At the SOGGA level, Mn1 Pt7 Si2 (space group No. 139) shows a density of states within about 0.2 eV of the Fermi level of 0.443 states/eV per atom, a spin polarisation near the Fermi level of 10.18 %, a largest spin moment on one atom of 3.757 μB, a magnetocrystalline anisotropy (positive for an easy axis) of -0.283 meV/atom, a magnetocrystalline anisotropy per volume (positive for an easy axis) of -3.020 MJ/m³ and an orbital moment of the most magnetic element of 0.028 μB.
According to BLYP, marcasite rhodium pernitride (+1.6% strain along [010], no Poisson relaxation) has a density of states within about 0.2 eV of the Fermi level of 0.539 states/eV per atom.
At the AM05 level, tetracobalt nitride (space group No. 221) ((001) biaxial strain, ε = +1.5%) shows a density of states within about 0.2 eV of the Fermi level of 1.366 states/eV per atom, a spin polarisation near the Fermi level of -78.94 %, a largest spin moment on one atom of 1.905 μB, an energy relative to the unstrained cell of 6.745 meV/atom and a mean in-plane stress, positive in tension of 7.201 GPa. As measured, Co4N (Pm-3m) has an ordered moment of 1.75 μB (film, for Co, 17 K, polarised neutron reflectivity at 0.5 T).
According to r2SCAN+rVV10, Mo1 Nb2 Se4 Te2 (space group No. 156) has a density of states within about 0.2 eV of the Fermi level of 0.361 states/eV per atom, a spin polarisation near the Fermi level of -46.73 % and a largest spin moment on one atom of 0.611 μB.
According to GGA-PBEsol, Co1 Fe2 Pd1 (space group No. 65) ((001) biaxial strain, ε = +1%) has a density of states within about 0.2 eV of the Fermi level of 0.733 states/eV per atom, a spin polarisation near the Fermi level of -58.49 %, a largest spin moment on one atom of 2.818 μB, an energy relative to the unstrained cell of 2.266 meV/atom and a mean in-plane stress, positive in tension of 3.142 GPa.
According to r²SCAN, C3 Hf1 Si1 Ti3 (space group No. 160) (+0.5% uniaxial deformation along [0001]) has a density of states within about 0.2 eV of the Fermi level of 0.278 states/eV per atom, an energy relative to the unstrained cell of 0.318 meV/atom and a uniaxial stress, positive in tension of 1.581 GPa.
At the r²SCAN level, CrRu3Co2 (space group Amm2) shows a density of states within about 0.2 eV of the Fermi level of 1.026 states/eV per atom.
According to r²SCAN, Co1 La1 Pt1 Sc1 Zn4 (space group No. 38) has a density of states within about 0.2 eV of the Fermi level of 0.548 states/eV per atom.
At the r²SCAN level, dihafnium nitride (space group No. 141) (+1.6% uniaxial deformation along [110]) shows a density of states within about 0.2 eV of the Fermi level of 0.414 states/eV per atom, an energy relative to the unstrained cell of 2.728 meV/atom and a uniaxial stress, positive in tension of 3.607 GPa.
According to r²SCAN, Ca2TaO3 (space group Immm) (at 16 GPa) has a density of states within about 0.2 eV of the Fermi level of 0.344 states/eV per atom.
According to LDA, Co1 Hf4 Zr1 (space group No. 123) (-1.2% uniaxial deformation along [001]) has a density of states within about 0.2 eV of the Fermi level of 1.081 states/eV per atom.
According to GGA-PBEsol, Ag4 Co1 Ni2 Pt1 (space group No. 107) has a density of states within about 0.2 eV of the Fermi level of 1.245 states/eV per atom, a spin polarisation near the Fermi level of -63.66 %, a shear modulus (Hill average) of 50.81 GPa, a Young's modulus (Hill average) of 138.3 GPa, an elastic constant C11 of 206.0 GPa and an elastic constant C12 of 161.8 GPa.
According to GGA-PBEsol, Al2 Cu3 Nb2 Rh1 (space group No. 156) (cell parameters taken from Hf₂RhCu₃Al₂) has a density of states within about 0.2 eV of the Fermi level of 0.490 states/eV per atom.
At the LDA level, Ga3 Ir2 Mg2 (space group No. 12) ((001) biaxial strain, ε = +1.2%) shows a density of states within about 0.2 eV of the Fermi level of 0.383 states/eV per atom.
At the LAK level, Mn1 Ni3 S4 (space group No. 215) shows a density of states within about 0.2 eV of the Fermi level of 0.546 states/eV per atom.
According to r²SCAN, Cu5 Si1 Sn1 (space group No. 123) (-1% uniaxial deformation along [110]) has a density of states within about 0.2 eV of the Fermi level of 0.278 states/eV per atom, an energy relative to the unstrained cell of 0.399 meV/atom and a uniaxial stress, positive in tension of -0.918 GPa.
At the r²SCAN level, Co1 Ni1 Si1 (space group No. 129) (cell parameters taken from RuCoSi) shows a density of states within about 0.2 eV of the Fermi level of 0.718 states/eV per atom, a spin polarisation near the Fermi level of -74.47 % and a largest spin moment on one atom of 1.021 μB.
According to LDA, Ba1 Co2 Ge1 (space group No. 194) has a density of states within about 0.2 eV of the Fermi level of 1.416 states/eV per atom, a spin polarisation near the Fermi level of -38.74 % and a largest spin moment on one atom of 1.056 μB.
At the r²SCAN level, Al6 Co1 Ga2 (space group No. 189) shows a density of states within about 0.2 eV of the Fermi level of 0.289 states/eV per atom.
At the HSE06+D3(BJ) level, Mo1 Nb1 S4 (space group No. 160) (remark: doubtful: the average over energy may be far from the value at the Fermi level itself, and can even change the other way) shows a density of states within about 0.2 eV of the Fermi level of 0.319 states/eV per atom.
At the AM05 level, Au4TeSe5 (space group I4/m) shows a density of states within about 0.2 eV of the Fermi level of 0.425 states/eV per atom.
According to r²SCAN, Ce2 Cl5 N2 (space group No. 65) (at a pressure of 3 GPa) (remark: doubtful) has a density of states within about 0.2 eV of the Fermi level of 0.930 states/eV per atom.
According to SOGGA11, F6 K1 Ru1 Tl1 (space group No. 216) (remark: doubtful: the average over energy may be far from the value at the Fermi level itself, and can even change the other way) has a density of states within about 0.2 eV of the Fermi level of 0.894 states/eV per atom.
According to GGA-PBEsol, PdPt5 (space group C2/m) (at 7.5 GPa) has a density of states within about 0.2 eV of the Fermi level of 1.697 states/eV per atom.